DFT results

Ta3BC2 (I4/mmm), pressurized to 16 GPa by PW91 => calculated bandgap 0.0 eV
rock-salt TbN by PBE => V/N 15 Å^3/atom; vs observed: volume 15.01 Å³/atom (diffraction)
zinc-blende SnC (F-43m) by PBEsol => shear modulus (VRH average) 88.43 GPa, Young's modulus (Voigt–Reuss–Hill average) 218.1 GPa, c11 211.6 GPa, c12 98.42 GPa, c44 119.3 GPa
ordered Ge1.5Si1.5N4 (R-3m), +1.5% (0001) biaxial strain by HSE06 => calculated lowest direct band-gap energy E_dir 3.866 eV
ordered Hf1.5Ti0.5NbN3 (P-3m1), +1.5% (0001) biaxial strain by PET-OMat-S (machine-learned potential) => strain energy Es 6.027 meV/atom, average in-plane stress (tensile positive) 5.874 GPa
VBiTe4 (P2/m), -3.6% (001) biaxial strain by PBEsol => longest Te bond length in the first coordination shell 2.670 Å, ε⊥ (normal to the (001) plane) 2.517 %
SnHfSe4 (C2/m) by PBE+D3(BJ) => cell parameter a 13.94 Å, lattice constant b 3.770 Å, lattice constant c 13.16 Å, density 6.743 g/cm³, mean distance to the closest neighbouring atom 2.673 Å, lattice angle β of the conventional cell 119.1 degrees
α-cristobalite SiO2 (P41212), -1.5% axial strain in the [001] direction by Tersoff (force field) => V/N 15 Å^3/atom; vs observed: unstrained SiO2 (P41212): volume 14.11 Å³/atom (10 K, diffraction)
Co12Nd2As3P4 (P-6) by PBE => V/N 13 Å^3/atom
SnAlTe2 (P4/mmm) by PET-OMat-S (machine-learned potential) => lowest Γ-point phonon frequency excluding acoustic modes (imaginary reported as negative) 41.80 cm⁻¹
beta-GaS (P63/mmc) by r²SCAN+D4 => calculated bandgap 1.8 eV; vs observed: band gap 2.5 eV
TaSbO5 (P2/m), +1.6% biaxial strain in the (001) plane by r2SCAN => calculated bandgap 0.8 eV